Simulation summary

- bcc Li, -2.25% biaxial strain in the (111) plane: DFT-PBEsol density of states within about 0.2 eV of the Fermi energy 0.481 states/eV per atom, ⟨v_F⟩ 8.289 10⁵ m/s, unscreened plasma energy averaged over polarisation directions 6.788 eV, in-plane Drude plasma frequency 6.832 eV, ħω_p,c 6.701 eV, orientation-averaged ρλ product 9.199 10⁻¹⁶ Ω m² [expt.: unstrained Li (Im-3m): plasma energy 6.4 eV (Drude fit to optical data), plasma energy 6.4 eV (by fitting optical data)]
- rutile GeO2 (space group P4_2/mnm, No. 136), started as rutile: GW (G0W0@PBE) calculated smallest valence-to-conduction band gap at the same k-point 3.615 eV [expt.: band gap 4.6 eV (rutile)]
- rhombohedral ScGaN2 (space group R-3m, No. 166): DFT-PBEsol calculated smallest valence-to-conduction band gap at the same k-point 2.861 eV
- tetragonal CoNiGe2 (space group P4/mmm, No. 123): DFT-PBEsol formation energy from the elements -0.10 eV per atom
- CdCl2-type CdBr2 (space group R-3m, No. 166), +4.5% uniaxial strain along [11-20]: HSE06@PBE calculated smallest valence-to-conduction band gap at the same k-point 3.783 eV [expt.: unstrained CdBr2 (R-3m): band gap 4.47 eV]
- rhombohedral MgZnO2 (space group R3m, No. 160), -0.75% biaxial strain in the (0001) plane: rigid-ion Morse (force field) average volume per atom 11.8 Å³/atom
- rhombohedral LaAlO3 (space group R-3c), at 4.5 GPa: DFT-PBEsol volumetric strain -2.163 %
- L12 YPt3 (space group Pm-3m), +1% biaxial strain in the (001) plane: DFT (r2SCAN) density of states within about 0.2 eV of the Fermi energy 0.676 states/eV per atom, ⟨v_F⟩ 4.178 10⁵ m/s, unscreened plasma energy averaged over polarisation directions 4.999 eV, in-plane Drude plasma frequency 4.932 eV, ħω_p,c 5.129 eV, orientation-averaged ρλ product 11.06 10⁻¹⁶ Ω m²